Task: estimate the PBE result for CdAg [Pm-3m, cubic].
Answer: volume per atom 19.4 Å³/atom
In experiments on it, the volume is 18.46 Å³/atom (diffraction).

Task: estimate the r2SCAN result for MoNb<sub>2</sub>N<sub>3</sub> [P-62m, hexagonal].
Answer: volume per atom 10.6 Å³/atom

Task: estimate the PBEsol result for TiRuO3 [R3c].
Answer: volume per atom 10.0 Å³/atom

Q: What does PBE give for OsAgS3 [R3c] (-2% biaxial strain in the (0001) plane)?
A: The volume per atom is 18.1 Å³/atom.

Q: What does PBE give for BaPbCrNbO<sub>6</sub> [F-43m, cubic]?
A: The volume per atom is 13.1 Å³/atom.

Task: estimate the PBEsol result for Na3ScI6 [Fm-3m].
Answer: volume per atom 39.8 Å³/atom

Q: What does GFN1-xTB (tight binding) give for NbWMo<sub>2</sub>S<sub>8</sub> [Pmm2, orthorhombic] (-1% equibiaxial strain in (010)) (remark: doubtful: it relaxed to a cell whose proportions differ from the given one's by over 8%)?
A: The volume per atom is 16.8 Å³/atom.

Q: What does PBEsol give for ordered Ge<sub>0.25</sub>Si<sub>0.75</sub> [R3m, rhombohedral] ([0001] axis strained uniaxially by +2.4%)?
A: The volume per atom is 21.0 Å³/atom.

Task: estimate the PBEsol result for WCoPtNi [Pmmm, orthorhombic].
Answer: volume per atom 12.7 Å³/atom

Q: What does r2SCAN give for ordered PbS<sub>0.875</sub>Se<sub>0.125</sub> [P2/m, monoclinic] (+1.5% equibiaxial strain in (001))?
A: The volume per atom is 27.4 Å³/atom.

Task: estimate the PET-OMAD-S (machine-learned potential) result for CuCo<sub>2</sub>AlO<sub>4</sub> [C2/m, monoclinic].
Answer: volume per atom 9.8 Å³/atom

Task: estimate the PBEsol result for MnRhAsBi [P3m1, trigonal].
Answer: volume per atom 19.2 Å³/atom